L11 NiCu by RPBE (remark: doubtful) => DOS near E$_{F}$ (about ±0.2 eV) 0.831 states/eV per atom
lanthanum yttrium aluminum oxide LaYAl$_{2}$O$_{6}$ [I$\bar{4}$2m], (001)-plane biaxial strain: -2% by DFT (PBE) => volume 10.5 Å³/atom
Si3C5, sheet, +1.6% biaxial strain in its plane by HSE06@PBE => calculated electronic band gap 1.72 eV
hafnium niobium oxide HfNb$_{3}$O$_{8}$ [Pmmm] by MACE-MPA-0 (machine-learned potential) (remark: without LO-TO splitting) => highest optical phonon frequency at Γ 627 cm⁻¹
NaLiSO [P3m1] by PBEsol+D3(BJ) => volume 15.7 Å³/atom
zirconium disilicide [Cmcm] by DFT (PBE) => longest Zr–X distance (X = first-shell neighbor) 2.989 Å
Ga$_{3}$PAs$_{2}$ [P3m1] by DFT (PBE) => bulk elastic modulus 66 GPa
InAlPAs [R3m], +1% biaxial strain in the (0001) plane by PET-OMAD-S+D3(BJ) (machine-learned potential) (remark: without LO-TO splitting) => highest optical phonon frequency at Γ 383 cm⁻¹
In$_{3}$AlGa$_{2}$P$_{3}$As$_{3}$ [P31m] by HSEsol => calculated electronic band gap 0.60 eV
GeScGa$_{3}$Te$_{7}$ [P3m1] by r²SCAN+rVV10 => DOS near E$_{F}$ (about ±0.4 eV) 0.311 states/eV per atom
iron diboride [P6/mmm] by DFT (PBEsol) => magnetization M 0.21 μB/atom
high quartz (silicon(IV) oxide), (0001)-plane biaxial strain: +0.8% by Vashishta (force field) => lowest q = 0 optical phonon frequency ν$_{opt}$ (minus sign if imaginary) -98.17 cm⁻¹
Cd$_{6}$SeTe$_{5}$ [P$\bar{3}$m1] by hybrid DFT (HSE06) => calculated electronic band gap 0.00 eV
w-aluminium nitride, with the lattice vectors of GaN by DFT (PBE) => calculated lowest direct band-gap energy E$_{dir}$ 3.555 eV [experiment: unstrained AlN (wurtzite, P63mc): band gap 6.28 eV (300 K)]
KRbInLiCl$_{6}$ [F$\bar{4}$3m] by PBEsol+D3 (remark: doubtful: it includes the strain energy of another functional's geometry) => E$_{form}$ -1.95 eV atom⁻¹
zinc metasilicate ilmenite by DFT (PBE) => calculated lowest direct band-gap energy E$_{dir}$ 3.792 eV
indium aluminum nitride InAlN$_{2}$ [P3m1], uniaxially strained by +1.5% along [0001] by DFT (PBEsol) => lowest q = 0 optical phonon frequency ν$_{opt}$ (minus sign if imaginary) 141.8 cm⁻¹
Si$_{5}$C$_{4}$Ge [P3m1] by DFT (PBEsol) => volume 12.0 Å³/atom
gamma-Si3N4 [Fd-3m] by DFT (PBEsol) => electron effective mass 0.38 m0 [experiment: Si3N4 (amorphous): electron mass 0.5 m_e (film, approximate value)]
InGaN2 [P3m1] by DFT (PBEsol) => calculated lowest direct band-gap energy E$_{dir}$ 0.216 eV [experiment: In0.5Ga0.5N (alloy, wurtzite, P63mc): band gap 1.75 eV (film, 295 K, optical absorption)]
Ga$_{3}$SbN$_{4}$ [P$\bar{4}$3m], with the lattice vectors of Ga$_{3}$AlN$_{4}$ by DFT-LDA => DOS near E$_{F}$ (about ±0.2 eV) 0.353 states/eV per atom
vanadium(III) nitride [Fm$\bar{3}$m], 9 GPa by GFN1-xTB (tight binding) => volume 7.9 Å³/atom [experiment: VN (Fm-3m) at ambient pressure: volume 8.82 Å³/atom (293 K, diffraction)]
Hf3TiAl2C2 [P-3m1], P-3m1 order with 0% unlike pairs by r²SCAN+rVV10 (remark: doubtful: it includes the strain energy of another functional's geometry) => total energy with respect to the P3m1-ordered phase 1.362 meV atom⁻¹
CdCu4O5 [I-4m2] by DFT (PBEsol) => E$_{form}$ -0.56 eV atom⁻¹